Simulation summary

crystal & space group & system & functional & average volume per atom [Å³/atom] & expt. \\
\hline
CdN6 & C2 & at 10 GPa & DFT (r2SCAN) & 11 & - \\
Ba$_{2}$SiS$_{4}$ & P2$_{1}$/m & - & MS1 & 28 & - \\
LiRuF6 & R-3 & - & DFT-PBEsol & 13 & - \\
SnCl2 & C2/m & -1.2% biaxial strain in the (100) plane & r2SCAN+rVV10 & 27 & unstrained SnCl2 (Pnma): volume 26.49 Å³/atom (diffraction) \\
AgHg2InSe2S2 & Cm & - & DFT-PBEsol & 26 & - \\
InHf$_{2}$Ti & P4/mmm & - & PET-MAD-S 1.6 (machine-learned potential) & 21 & - \\
AgNiP & P-6m2 & - & hybrid DFT (HSE06) & 15 & - \\
NbCr2C2 & R-3m & -0.75% uniaxial strain along [1-100] & DFT-PBEsol & 10 & - \\
CaMgSeS & Amm2 & - & DFT-PBEsol & 23 & - \\
CaGaH$_{5}$ & P2$_{1}$ & biaxial ε$_{∥}$ = +1%, (001) plane & DFT (LDA) & 10 & - \\
δ-AuSn & P6$_{3}$/mmc & - & DFT (LDA) & 22 & volume 22.35 Å³/atom (diffraction) \\
Zr$_{4}$N & Pm-3m & - & PET-OMAD-S (machine-learned potential) & 18 & - \\
Pb$_{3}$CdTe$_{4}$ & Pmmm & biaxial ε$_{∥}$ = -2%, (001) plane & HISS+SOC & 32 & - \\
zinc-blende GaSb & F-43m & biaxial ε$_{∥}$ = -1.5%, (110) plane & DFT (LDA) & 27 & - \\
PbGe$_{4}$SeTe$_{4}$ & I4/mmm & - & HISS & 27 & - \\
In4PBiSb2 & Amm2 & - & AM05 & 34 & - \\